DFT results

## lime (CaO), (1 0 0)-oriented surface
r2SCAN results
ionization energy: 4.25 eV

## Mn₈Ge [I4/mmm]
r2SCAN results
calculated density: 6.60 g/cm^3
energy relative to the most stable decomposition products: 31 meV per atom
atomisation energy per atom: 3.34 eV per atom
density of states at the Fermi energy: 0.56 per eV per atom

## Sc₂SeS [R3m]
r2SCAN results
calculated density: 4.38 g/cm^3
energy relative to the most stable decomposition products: 39 meV per atom
density of states at the Fermi energy: 0.14 per eV per atom

## ScGaO₃ [P6₃cm]
derived from DFT (r2SCAN) results
r²SCAN bandgap before the G₀W₀ correction: 3.93 eV

## Cd₃(BO₃)₂ [Pnnm]
r2SCAN results
atomic volume: 11.8 Å³ per atom
experiment: volume 11.70 Å³/atom (290 K, diffraction)

## pyrophanite (MnTiO₃)
PBEsol, on the structure from HSE06, of the electrons alone, at long wavelengths results
n_PBEsol: 2.785
PBEsol-calculated refractive-index anisotropy Δn: 0.142
experiment: refractive index 2.21 (at 589 nm, least principal value), size of the birefringence 0.27 (pyrophanite, at 589 nm)

## NiAl₃ [Pnma], (1 0 1)-oriented surface, spin polarization neglected
r2SCAN results
surface energy γ: 1.40 J m-2

## In₃VO₆ [R3̄]
r2SCANh results
calculated lowest direct bandgap: 1.33 eV
calculated density: 6.65 g/cm^3